Simulation summary

Compound & Symmetry & Case & measured & Method & Remark & Result \\
\hline
W2Co3Ag3 & Amm2 & +0.75% shear strain between [100] and [001] & - & DFT-LDA & - & calculated VBM–CBM gap 0.00 eV \\
Bi4SSeTe4 & Cm & - & - & r2SCAN+D3(BJ) & - & direction-averaged hole mass m$_{h}$ (harmonic mean) 0.283 mₑ \\
Ba$_{2}$O$_{3}$V & C2/m, No. 12 & - & - & PBEsol+DMFT & - & maximum long-time d-shell magnetic moment in the paramagnetic phase 2.911 μ_B; largest instantaneous d-shell magnetic moment 3.001 μ_B \\
AgHf$_{3}$Sb$_{2}$Zr$_{3}$ & P$\bar{6}$2m, No. 189 & - & - & PET-OMat-S (machine-learned potential) & without LO-TO splitting & top zone-centre optical mode 196 cm^-1 \\
Ca2TaN3 & C2/m & - & - & HSE06 hybrid DFT & - & calculated E$_{g}$ (direct) 2.372 eV \\
CdTa & Cmme, No. 67 & - & - & HSE06 hybrid DFT & doubtful: it includes the strain energy of another functional's geometry & ΔH$_{f}$ 0.08 eV atom⁻¹ \\
Ca$_{3}$O$_{12}$Sr & C2, No. 5 & - & - & r2SCAN meta-GGA & - & ΔH$_{f}$ -1.57 eV atom⁻¹ \\
AgCd$_{2}$GaO$_{4}$ & Aem2, No. 39 & - & - & DFT (PBEsol) & - & relative energy vs. I$\bar{4}$2m ordering 24.53 meV atom⁻¹ \\
Se$_{3}$Ti$_{2}$ & R$\bar{3}$m, No. 166 & uniaxial strain ε = -1% along [11$\bar{2}$0] & - & optB88-vdW & - & atomic volume 20.9 A^3/atom \\
delafossite CuO$_{2}$Sc & R$\bar{3}$m, No. 166 & biaxially strained by +3% in the (0001) plane & unstrained CuO2Sc (R-3m): volume = 12.75 Å³/atom (diffraction) & TPSS & - & atomic volume 13.6 A^3/atom \\
C$_{26}$H$_{26}$S$_{2}$ & P$\bar{1}$, No. 2 & under 1 GPa pressure & - & optB88-vdW & - & calculated E$_{g}$ (direct) 2.353 eV \\
BaO$_{3}$Zr & I4/mcm, No. 140 & +4.5% [110]/[001] shear strain & - & DFT (PBEsol) & - & energy difference ΔE with respect to the unstrained lattice 7.744 meV atom⁻¹; shear stress 3.880 GPa \\
Lu$_{3}$Si$_{7}$ & Cmmm, No. 65 & - & - & HSE06 hybrid DFT & - & atomic volume 17.7 A^3/atom \\
Co$_{4}$Pd$_{3}$Ru & Cm, No. 8 & - & - & HSE06 hybrid DFT & doubtful: it includes the strain energy of another functional's geometry & ΔH$_{f}$ -0.14 eV atom⁻¹ \\
AgAl$_{2}$Pd$_{6}$ & Fmmm, No. 69 & - & - & PET-OMat-S (machine-learned potential) & - & ΔH$_{f}$ -0.54 eV atom⁻¹ \\
O$_{4}$PW & Cmcm, No. 63 & under 15 GPa pressure & - & N12 & doubtful: a missing or small moment may come from starting with too little spin, or none & density of states within about 0.4 eV of the Fermi energy 0.528 states/eV per atom \\
Co$_{8}$Mn$_{4}$Pb$_{3}$Si & R$\bar{3}$m, No. 166 & - & - & PET-OMat-S (machine-learned potential) & - & ΔH$_{f}$ 0.10 eV atom⁻¹ \\
CuLaN$_{3}$ & R$\bar{3}$m, No. 166 & - & - & MACE-MPA-0 (machine-learned potential) & - & θ$_{D}$ from the mean sound velocity 365.2 K \\
Te$_{4}$V$_{2}$Zr & Cm, No. 8 & - & - & DFT (PBEsol) & - & atomic volume 23.9 A^3/atom \\
Ca$_{2}$LaPdPt$_{2}$Sn$_{3}$ & Amm2, No. 38 & - & - & PET-OMat-S (machine-learned potential) & without LO-TO splitting & top zone-centre optical mode 189 cm^-1 \\
Hf3InO & Cmcm & - & - & r2SCAN meta-GGA & - & atomic volume 17.6 A^3/atom \\
Pt$_{3}$TiZn$_{2}$ & P4/mmm, No. 123 & - & - & DFT (PBEsol) & - & ΔH$_{f}$ -0.71 eV atom⁻¹ \\
C$_{6}$H$_{2}$F$_{4}$O$_{2}$ & P2$_{1}$/c, No. 14 & under 3 GPa pressure & - & r2SCAN+D3(BJ) & - & direction-averaged hole mass m$_{h}$ (harmonic mean) 5.195 mₑ \\
PdRu$_{3}$Zr$_{8}$ & P4/mmm, No. 123 & - & - & HSE03 & - & atomic volume 19.2 A^3/atom \\
CS$_{14}$ & R$\bar{3}$m, No. 166 & +3% (0001) biaxial strain, out-of-plane dimension fixed & - & rVV10 & - & direction-averaged hole mass m$_{h}$ (harmonic mean) 2.787 mₑ; energy difference ΔE with respect to the unstrained lattice 3.860 meV atom⁻¹; average in-plane stress (tensile positive) 0.726 GPa \\
Ag$_{2}$BeS$_{4}$Sn & I$\bar{4}$2m, No. 121 & - & - & r2SCAN meta-GGA & - & lattice parameter a 5.252 Å; unit-cell parameter c 12.25 Å; ρ 4.637 g/cm3; average nearest-neighbour interatomic distance 2.277 Å \\
Co$_{5}$Mo$_{3}$ & P4/mmm, No. 123 & - & - & EAM (force field) & not the ground state; doubtful: it relaxed to a cell whose proportions differ from the given one's by over 8% & atomic volume 13.1 A^3/atom \\
Mo3ReS6Te2 & Imm2 & -0.75% biaxial strain in the (010) plane & - & r2SCAN+D3(BJ) & - & density of states within about 0.4 eV of the Fermi energy 0.264 states/eV per atom; energy difference ΔE with respect to the unstrained lattice 1.491 meV atom⁻¹; average in-plane stress (tensile positive) -1.552 GPa \\
AsGe$_{2}$Mg$_{2}$P$_{3}$ & Pm, No. 6 & uniaxial strain ε = -2% along [001] & - & r2SCAN meta-GGA & - & lattice parameter a 6.830 Å; b lattice parameter 8.192 Å; unit-cell parameter c 6.750 Å; ρ 3.307 g/cm3; average nearest-neighbour interatomic distance 2.364 Å; shortest bond length from Ge to its first coordination sphere 2.223 Å \\
HfSe$_{8}$Ti$_{2}$Zr & - & 2D sheet, in-plane uniaxial ε = +0.5%, ⊥ shortest lattice translation & - & N12-SX & - & ionization potential 5.65 eV \\
Cu$_{2}$LuO$_{2}$ScSe$_{2}$ & P4mm, No. 99 & uniaxial strain ε = -4.5% along [110] & - & DFT (PBEsol) & - & threshold energy for strong absorption (10 per micrometer) 2.104 eV; power reflection coefficient at 589 nm 35.64 %; n(589 nm) 3.903; imaginary refractive index (589 nm) 0.467; n(193 nm) 2.189; imaginary refractive index (193 nm) 2.292 \\
C$_{4}$Nb$_{2}$SiTa & P3m1, No. 156 & P3m1 configuration, 30% heteroatomic pairs & - & DFT (PBEsol) & - & density of states within about 0.4 eV of the Fermi energy 0.410 states/eV per atom; energy relative to the P3m1 ordering with 40% unlike pairs -4.857 meV atom⁻¹ \\